Experiment gives AgGaS2 (I-42d) a volume of 21.15 Å³/atom (diffraction). When tetragonal silver gallium sulfide is calculated with LDA, the volume is 20.5 Å³/atom.
When GaIn2N3 (space group P-3m1) is calculated with PET-OMAD-S (machine-learned potential), the volume is 11.5 Å³/atom.
Measurements on ZrGeO4 (I41/a) find a volume of 10.41 Å³/atom (diffraction). When zirconium germanate (space group I4₁/a, #88) is calculated with GGA-PBEsol, the volume is 10.4 Å³/atom.
When NbTaS₄ (space group P3̄m1, #164) (uniaxial [11̄00] strain of +2.4%) is calculated with PBE+D3(BJ), the volume is 18.6 Å³/atom.
When SnGeS₄ (space group P4̄2₁m, #113) is calculated with GGA-PBE, the volume is 22.9 Å³/atom.
When Mo₂WNb (space group P2/m, #10) (under biaxial strain of -1% in the (001) plane) is calculated with revTPSS, the volume is 15.9 Å³/atom.
We ran GGA-PBEsol on W5GeSi9 (space group Imm2) (-1.2% uniaxial strain along [010]) and found that its volume is 13.5 Å³/atom.
Measurements on unstrained CuInSe2 (I-42d) find a volume of 24.26 Å³/atom (diffraction). When copper indium diselenide (space group P3m1, #156) (under biaxial strain of +1% in the (0001) plane) is calculated with PET-MAD-S 1.6 (machine-learned potential), the volume is 24.9 Å³/atom.
We ran GGA-PBEsol on SnMg₁₄Sb (space group Amm2, #38) (under biaxial strain of -0.8% in the (001) plane) and found that its volume is 22.5 Å³/atom.
We ran PET-OMat-S (machine-learned potential) on Sr2HfMnO6 (space group P4/mmm) (-3% uniaxial strain along [001]) (remark: not the ground state) and found that its volume is 12.8 Å³/atom.
We ran GGA-PBEsol on TiZr2HfSi4 (space group Pmm2) and found that its volume is 16.8 Å³/atom.
We ran PET-OMat-S (machine-learned potential) on Ir6Pt (space group R-3m) (-0.5% uniaxial strain along [0001]) and found that its volume is 14.6 Å³/atom.
When Hf2ZrNb3N6 (space group P3m1) (+1% biaxial strain in the (0001) plane) is calculated with LDA, the volume is 10.9 Å³/atom.
We ran GGA-PBEsol on Hf₂PbSrO₆ (space group Amm2, #38) (uniaxial [010] strain of -0.8%) and found that its volume is 13.7 Å³/atom.
We ran LDA on Al₄AgRhRu₂ (space group R3̄m, #166) and found that its volume is 13.4 Å³/atom.
In experiments on unstrained InTe (Fm-3m), the volume is 29.22 Å³/atom (diffraction). We ran PET-OMat-S+D3(BJ) (machine-learned potential) on indium monotelluride (space group P6̄m2, #187) (under biaxial strain of -0.75% in the (0001) plane) and found that its volume is 34.9 Å³/atom.
We ran GGA-PBE on LiS (space group P-62m) and found that its volume is 16.9 Å³/atom.
We ran GGA-PBEsol on Ge₃SnS₂Te₂ (space group P4/mmm, #123) (at 1 GPa) and found that its volume is 23.8 Å³/atom.
Experiment gives CuSe (P63/mmc) a volume of 19.31 Å³/atom (diffraction). When CuSe (space group F-43m) is calculated with r²SCAN, the volume is 20.2 Å³/atom.
When W₂Ta₅C₇ (space group R3̄m, #166) (uniaxial [11̄00] strain of -1%) is calculated with PET-OMat-S (machine-learned potential), the volume is 11.0 Å³/atom.
We ran PET-OMat-S (machine-learned potential) on PbSiGe₂ (space group P4̄m2, #115) and found that its volume is 27.2 Å³/atom.
In experiments on unstrained NiTe (P63/mmc), the volume is 18.45 Å³/atom (diffraction). When hexagonal nickel(II) telluride (uniaxial [0001] strain of -1%) is calculated with GGA-PBEsol, the volume is 17.6 Å³/atom.
We ran GFN1-xTB (tight binding) on SnGe (space group P6₃/mmc, #194) and found that its volume is 21.4 Å³/atom.
As measured, LiVS2 (P-3m1) has a volume of 15.19 Å³/atom (diffraction). When 1T-lithium vanadium disulfide is calculated with r²SCAN (remark: not the ground state), the volume is 15.9 Å³/atom.